[r2SCAN] Ti5Fe3 (space group P4/mmm, No. 123): shear modulus G = 83 GPa, Young's modulus = 212 GPa
[r2SCAN] Fe7Ni5 (space group P4/mmm, No. 123): shear modulus G = 57 GPa, Young's modulus = 156 GPa
[r2SCAN] Bi2Si3O9 (space group P63/m, No. 176): shear modulus G = 46 GPa, Young's modulus = 109 GPa
[r2SCAN] Zr6Co23 (space group Fm-3m, No. 225): shear modulus G = 88 GPa, Young's modulus = 226 GPa
[r2SCAN] Mg3WN4 (space group I4/mmm, No. 139): shear modulus G = 154 GPa, Young's modulus = 367 GPa
[r2SCAN] Fe3Ge (space group Pm-3m): shear modulus G = 74 GPa, Young's modulus = 193 GPa
[r2SCAN] Li2BaSe2 (space group I4/mmm, No. 139): shear modulus G = 24 GPa, Young's modulus = 60 GPa
[r2SCAN+rVV10] Cu3AsTe4 (space group I-42m, No. 121): shear modulus G = 22 GPa, Young's modulus = 59 GPa
[r2SCAN+rVV10] Te3Se (space group C2/m, No. 12): shear modulus G = 9 GPa, Young's modulus = 25 GPa
[r2SCAN] Ca2NbO4 (space group Pbam, No. 55): shear modulus G = 62 GPa, Young's modulus = 160 GPa
[r2SCAN] Ho4BS3 (space group Cmmm, No. 65): shear modulus G = 67 GPa, Young's modulus = 163 GPa
[r2SCAN] Ca3Pd4P4 (space group Pmmm, No. 47): shear modulus G = 48 GPa, Young's modulus = 124 GPa
[r2SCAN+rVV10] YCrB4 (space group Pbam, No. 55): shear modulus G = 214 GPa, Young's modulus = 478 GPa
[r2SCAN+U] MgFeGaO4 (space group P4122, No. 91): shear modulus G = 95 GPa, Young's modulus = 245 GPa
[r2SCAN+U] spinel ZnFe2O4 (space group Fd-3m): shear modulus G = 75 GPa, Young's modulus = 198 GPa [measured: shear modulus = 62.5 GPa (single crystal, Hill average of ultrasonic elastic constants of Watanabe et al.)]
[r2SCAN] AgVCl5 (space group P-1): shear modulus G = 6 GPa, Young's modulus = 16 GPa